When germanium disulfide (GeS₂) [I-42d, no. 122] (ε_[001] = -1.5%, uniaxial) is calculated with DFT (PBEsol), the volume is 23.6 Å³/atom. Experiment gives unstrained GeS2 (I-42d) a volume of 22.88 Å³/atom (diffraction). We ran DFT (PBEsol) on LaIrSn2 [Cmcm] and found that its volume is 24.5 Å³/atom. When O8 Sr3 Ta2 [R-3m, no. 166] (ε_[1-100] = -2%, uniaxial) is calculated with r2SCAN meta-GGA, the volume is 15.7 Å³/atom. When Co7Pt [Fm-3m] (+1% biaxial strain in the (001) plane) is calculated with r2SCAN meta-GGA, the volume is 11.7 Å³/atom. We ran vdW-DF3-opt2 on Sn4Ge2S3Te3 [P2/m] (at 1.5 GPa) and found that its volume is 26.2 Å³/atom. When Co1 Pd2 Pt1 Te6 [R-3, no. 148] (at a pressure of 1 GPa) is calculated with HSE12s, the volume is 22.6 Å³/atom. We ran BEEF-vdW on lead orthogermanate (Pb₂GeO₄) [I4/mmm, no. 139] and found that its volume is 14.3 Å³/atom. We ran DFT (PBEsol) on Mg1 Se6 Zn5 [R3, no. 146] and found that its volume is 22.9 Å³/atom. When As2 Ga1 In4 P3 [Imm2, no. 44] (under biaxial strain of +2% in the (001) plane) is calculated with DFT (PBEsol), the volume is 25.7 Å³/atom. When Cd3 Hg1 S3 Se1 [Ima2, no. 46] is calculated with MACE-MPA-0 (machine-learned potential), the volume is 27.5 Å³/atom. We ran optPBE-vdW on BeMgGe2As4 [I-42m] and found that its volume is 23.1 Å³/atom. We ran r2SCAN meta-GGA on La2 Sb1 Sn1 Y1 [Pmc2₁, no. 26] and found that its volume is 32.1 Å³/atom. When FeCo2B4 [Immm] is calculated with DFT (PBEsol), the volume is 7.4 Å³/atom. We ran DFT (PBEsol) on Al1 Ga2 P1 Se3 [Cm, no. 8] and found that its volume is 23.0 Å³/atom. When Cd2 Pb1 Rb2 Se4 [C2/m, no. 12] is calculated with MACE-MPA-0 (machine-learned potential), the volume is 32.9 Å³/atom. When Co1 Ni5 Pt2 [I4/mmm, no. 139] (ε_[001] = +0.75%, uniaxial) is calculated with PET-OMat-S (machine-learned potential), the volume is 12.2 Å³/atom. When Co3 H8 O12 P2 [P2₁/c, no. 14] is calculated with r2SCAN meta-GGA, the volume is 8.6 Å³/atom. We ran HSE06 hybrid DFT on Cd2 Ga3 Zn3 [R32, no. 155] (under biaxial strain of +3% in the (0001) plane) and found that its volume is 18.5 Å³/atom. We ran r2SCAN meta-GGA on In2Al4As5P [P3m1] and found that its volume is 24.2 Å³/atom. When zinc metasilicate (ZnSiO₃) [R3c, no. 161] is calculated with rigid-ion Morse (force field), the volume is 8.9 Å³/atom. Measurements on ZnSiO3 (C2/c) find a volume of 11.05 Å³/atom (diffraction). We ran GFN1-xTB (tight binding) on Ti4FeC2N3 [R3m] and found that its volume is 8.6 Å³/atom. When Ba3 S4 Zn1 [R-3c, no. 167] is calculated with MACE-MPA-0 (machine-learned potential), the volume is 29.9 Å³/atom. When Ir2 Ni6 Pd1 Ru3 [Pmm2, no. 25] is calculated with DFT (PBEsol), the volume is 12.2 Å³/atom. We ran BLYP on Ba2 In1 O1 Sr1 [P4/mmm, no. 123] and found that its volume is 33.8 Å³/atom.